Calculated properties

Formula; Symmetry; System; Method; Remark; Result; expt.
RbLiCdSeS; C222_1; -; HSE; doubtful: it includes the strain energy of another functional's geometry; energy of mixing from RbLiCdS2 and RbLiCdSe2 in the I-4m2 structure 2.434 meV/atom; -
ordered Hg0.5Cd0.5C2N2S2; I-4; uniaxial [100] strain of +3%, laterally clamped; HSE; -; computed band gap 3.57 eV; unstrained Hg0.5Cd0.5C2N2S2 (I-4): band gap = 3.27 eV